DFT results

MACE-MPA-0 (machine-learned potential) gives Pt4GeSi [P-6m2] (remark: without LO-TO splitting) a highest zone-center phonon frequency of 252 cm-1.
PET-OMat-S (machine-learned potential) gives TiMoN2 [R-3m] a shear modulus (Hill average) of 95.06 GPa, a Young's modulus (Hill average) of 259.0 GPa, an elastic constant C11 of 434.9 GPa, an elastic constant C12 of 236.9 GPa, an elastic constant C13 of 276.0 GPa and an elastic constant C33 of 374.6 GPa.
GLLB-SC gives Ga5AlP6 [C222] (biaxially strained by +1.2% in the (001) plane) a mean electron effective mass of 0.32 m_e.
PBE+D3(BJ) predicts that BiI3 [C2/m] has a lowest optical phonon at the zone centre (negative if imaginary) of 31.52 cm⁻¹, a mean electronic relative permittivity of 6.532 and a long-wavelength refractive index (mean over directions) of 2.556. When BiI3 (R-3) is measured, the electronic permittivity is 6.4 (along c) and the refractive index is 3.13 (single crystal, at 1000 nm).
WC gives NbN [P63mc] a density of states within about 0.2 eV of the Fermi level of 0.293 states/eV per atom and a mean Fermi velocity of 3.259 10⁵ m/s.
DFT (LDA) predicts that SrPbTi2O6 [Pmm2] (strained +3% in shear between [001] and [100]) (remark: doubtful) has a hole mass (harmonic mean over directions) of 1.006 m_e.
EAM (force field) predicts that CoPtNi2Al4 [I4/mmm] (biaxially strained by -1.5% in the (001) plane) has a volume of 13.4 Å³/atom.
DFT-PBE predicts that HfTiO4 [Pmmm] (-1.5% [010] uniaxial strain) has a hole mass (harmonic mean over directions) of 2.179 m_e, an energy relative to the unstrained cell of 3.426 meV/atom and a uniaxial stress, positive in tension of -5.980 GPa.
MACE-MPA-0 (machine-learned potential) predicts that FeGeSi [Fmmm] (+1.5% biaxial strain in the (001) plane) has an energy relative to the unstrained cell of 5.117 meV/atom and a mean in-plane stress, positive in tension of 3.982 GPa.
vdW-DF-cx predicts that TiNi3Si3Ge [Pm] (in the unit cell of TiPt3Si3Ge) has a density of states within about 0.2 eV of the Fermi level of 0.716 states/eV per atom.
DFT-PBEsol predicts that SbInNi2O6 [R3] has a largest spin moment on one atom of 1.379 μB. In experiments on it, the ordered moment is 1.89 μB (trigonal corundum-related Ni3TeO6 type, for Ni, 1.7 K, neutron powder diffraction).
DFT-PBEsol gives TaWCN [Cm] (+1.5% [010] uniaxial strain) a lattice constant a of 7.585 Å, a lattice constant b of 2.964 Å, a lattice constant c of 5.037 Å, a density of 15.28 g/cm³, a mean distance to the nearest neighbour of 2.178 Å and a shortest distance from W to its first shell of neighbours of 2.184 Å.
PET-OMAD-S (machine-learned potential) predicts that TaVN [P4/nmm] has a formation energy of -1.02 eV/atom.
MACE-MPA-0 (machine-learned potential) gives CdHg2Zn2S5 [Imm2] a formation energy of -0.49 eV/atom.
DFT-r2SCAN predicts that Li2GeS3 [Cmc2_1] has a formation energy of -1.05 eV/atom.
PBE+D3(BJ) predicts that Pt3S2Se4 [Cm] has a volume of 18.9 Å³/atom.
DFT-PBE gives Hf2Ni2GeSi3 [Pm] (+1% [100] uniaxial strain) a longest distance from Si to its first shell of neighbours of 2.365 Å and a mean transverse strain of -0.402 %.
MACE-MPA-0 (machine-learned potential) predicts that Pt4SiGe3 [Pm] (biaxially strained by -1% in the (010) plane) has an energy relative to the unstrained cell of 1.677 meV/atom and a mean in-plane stress, positive in tension of -1.668 GPa.
DFT (LDA) gives GaBP2 [P-3m1] (in the unit cell of AlBP2) a density of states within about 0.2 eV of the Fermi level of 0.298 states/eV per atom.
DFT-PBE gives WAl [P4/mmm] a density of states within about 0.2 eV of the Fermi level of 0.568 states/eV per atom and a mean Fermi velocity of 7.450 10⁵ m/s.
GFN1-xTB (tight binding) predicts that 3C-SiC [F-43m] has an energy relative to the P3m1 structure of -679.5 meV/atom.
PET-MAD-S 1.6 (machine-learned potential) gives Tl2TiF6 [P-3m1] a shear modulus (Hill average) of 14.55 GPa, a Young's modulus (Hill average) of 38.30 GPa, an elastic constant C11 of 60.59 GPa, an elastic constant C12 of 29.20 GPa, an elastic constant C13 of 23.70 GPa and an elastic constant C33 of 44.15 GPa.
RPBE gives MoPt2Ni2Si4 [P3m1] a calculated band gap of 0.00 eV.
PW91 predicts that HfTiSi2O8 [I-4m2] (remark: doubtful: it includes the strain energy of another functional's geometry) has a formation energy of -2.95 eV/atom.
LDA+U predicts that stannite-type Cu2ZnSnS4 (biaxially strained by +2.4% in the (100) plane) has a volume of 18.9 Å³/atom. As measured, unstrained Cu2ZnSnS4 (I-4) has a volume of 20.02 Å³/atom (293 K, diffraction).
HSE06@PBE predicts that SnSiSe2F2 [Pmn2_1] has a calculated band gap of 1.79 eV.
DFT-PBEsol gives Sc2MgTl [Fm-3m] a volume of 21.9 Å³/atom.
DFT (LDA) predicts that Pb2SiN4 [Pm] has a mean distance from the Pb site to its 4 nearest neighbours of 2.171 Å.
DFT-PBE gives TaMoCo6 [P-6m2] a volume of 11.7 Å³/atom.
DFT-PBEsol gives GaSb [Pm-3m] a formation energy of 0.10 eV/atom. When GaSb (F-43m) is measured, the formation enthalpy is -41.9 kJ/mol.
GFN1-xTB (tight binding) gives C [R-3m] (+0.5% [11-20] uniaxial strain) a volume of 8.6 Å³/atom. In experiments on unstrained C (Fd-3m), the volume is 5.67 Å³/atom (303 K, diffraction).
PBE+D3(BJ) predicts that zinc-blende GaAs [F-43m] (-0.8% uniaxial strain along [110]) has a lowest optical phonon at the zone centre (negative if imaginary) of 268.8 cm⁻¹.